1. D022 NbPd₃, (100) face, 3.9 Å thick: r²SCAN theoretical energy band gap 0.00 eV
2. InScAlN3 in Cm: GGA-PBE mean separation ⟨d⟩ between scandium and its 4 closest neighbors 2.112 Å
3. rutile tin(IV) oxide in P4₂/mnm, tetragonal, (001) face, 8.0 Å thick: PBEsol+D3 (remark: doubtful: it includes the strain energy of another functional's geometry) surface energy 2.38 J/m^2
4. AgBiSeS in P2/m: revPBE (remark: doubtful: it includes the strain energy of another functional's geometry) excess enthalpy over a mechanical mixture of R3̄m AgBiSe₂ and R3̄m AgBiS₂ 7.336 meV atom⁻¹
5. Cd₃F₂Br₂Cl₂ in Fmmm, orthorhombic: PBE+D3 (remark: doubtful) hole effective mass (harmonic mean over directions) 0.754 m_e
6. Al2GaB3N3P3 in P31m, (10-10) surface, 14.3 Å film: PW91 electron affinity χ 3.60 eV
7. Ta₃S₅Te in Cm, monoclinic, 2D slab, layer count 2: PBE+D3(BJ) mean nearest-neighbor separation 2.469 Å, thickness between the outermost atoms 9.780 Å, average interlayer spacing 6.271 Å
8. CaGa₄O₇ in C2/c, monoclinic, V_{Ga}⁰ (site 2 of 2), calculated in a cell of 24 atoms: PBEsol+D3(BJ) net spin magnetic moment per cell 3 Bohr magnetons, maximum spin magnetic moment on a single atom 0.455 Bohr magnetons
9. CoAl₅ in P2/m, monoclinic, V_{Al}⁰ (next to 8 Al and 4 Co), Al-rich limit, 36-atom supercell: PET-OMat-S (machine-learned potential) energy of formation 0.40 eV
10. TaNb₂P₃ in P6̄m2, hexagonal, Mn_{Nb}, sublattice concentration 1/8: GGA-PBE DOS near EF (about ±0.4 eV) 0.327 states/eV per atom, spin polarisation near the Fermi level 14.50 %, net spin magnetic moment per cell 1.411 Bohr magnetons, maximum spin magnetic moment on a single atom 1.836 Bohr magnetons
11. Sb₃N₅ in Cmcm, orthorhombic, (001) face, 15.6 Å thick: GGA-PBEsol theoretical energy band gap 0.25 eV
12. Si₂CGe in R3m, rhombohedral, (112̄0) face, 5.0 Å thick: GGA-PBEsol surface energy 0.81 J/m^2
13. TlBiSeTe in R3m, rhombohedral, (112̄0) face, 8.7 Å thick: PBE0@PBE theoretical energy band gap 1.94 eV
14. Ba₂TiHfO₆ in Fm3̄m, cubic: GGA-PBEsol volume 13.3 Å³ per atom
15. Hf2S2SeTe in P3m1: rev-vdW-DF2 DOS near EF (about ±0.4 eV) 0.187 states/eV per atom
16. elemental manganese in Fm3̄m, cubic, (110) face, 8.7 Å thick: GGA-PBEsol (remark: doubtful) work function 4.41 eV; vs measured: Mn (I-43m): work function 3.95 eV (mean of literature values)
17. disodium selenate in Fddd, orthorhombic, Naᵢ⁰, 28-atom supercell, referenced to the pure elements: GGA-PBEsol (remark: doubtful: it includes the strain energy of another functional's geometry) energy of formation 0.23 eV
18. Cs2Tl2Cl3F3 in R3m, neutral Tl vacancy (site 2 of 2), 30-atom cell: HSEsol theoretical widest gap in the density of states around EF 1.524 eV, theoretical occupied-unoccupied gap 0.127 eV, maximum spin magnetic moment on a single atom 0.234 Bohr magnetons
19. SnSiO₄ in P4̄2₁m, tetragonal, (001) face, 11.9 Å thick: GGA-PBE ionization potential (IP) 5.27 eV
20. B20 chromium monosilicide, (001) face, 6.8 Å thick: GGA-PBEsol (remark: doubtful) surface energy 2.48 J/m^2
21. CsGaS2-mC16 in C2/c: revPBE+D3(BJ) theoretical smallest direct gap 3.437 eV
22. SnGeSTe in R3m, rhombohedral, S_{Te}⁰, calculated in a cell of 28 atoms: GGA-PBEsol average outward breathing displacement of the defect's nearest neighbours -0.185 Å, displacement d_max of the most displaced host atom 0.199 Å
23. TiNbO₄ in I4̄m2, tetragonal, (100) face, 7.8 Å thick: HSEsol (remark: doubtful: this k-mesh is coarse for a metal) work function 4.03 eV
24. aurous bromide in P4₂/ncm, tetragonal, 2D slab, layer count 3: PBEsol+D3(BJ) ionization potential (IP) 5.28 eV
25. HfMoCN in P3m1, trigonal, (112̄0) face, 4.5 Å thick: r²SCAN work function 3.82 eV
26. InAlSb₂ in C2, monoclinic: GGA-PBE unit cell dimension a 6.423 Å, b lattice parameter 6.412 Å, cell length c 6.441 Å, calculated density 4.824 g/cm³, mean nearest-neighbor separation 2.751 Å, mean separation ⟨d⟩ between indium and its 4 closest neighbors 2.848 Å
27. β-MgCl2 in P-3m1, neutral Li interstitial, 27-atom cell, Mg-rich: PBE+D3(BJ) energy of formation 1.57 eV
28. InGaSeTe in R3m, sheet, 3 layers: HSE06@PBE theoretical smallest direct gap 0.671 eV
29. BaPbMoWO₈ in I4̄, tetragonal: r²SCAN E_form -2.44 eV per atom
30. silicon(IV) oxide in Cc, monoclinic, (010) face, 4.4 Å thick: PBE+D3 electron affinity χ 2.72 eV; vs measured: SiO2 (amorphous): electron affinity 0.9 eV (300 K, approximate)
31. tungsten(IV) sulfide in P6₃/mmc, hexagonal, 2D slab, layer count 4: PBE+D3(BJ) electron affinity χ 4.02 eV; vs measured: WS2 (R3m): electron affinity 3.62 eV (film, 1 layer, inverse photoemission with UPS)
32. Ca2SiCO6 in R32, Lu substituting for Ca, 1 in 8: r²SCAN substitutional energy 1.17 eV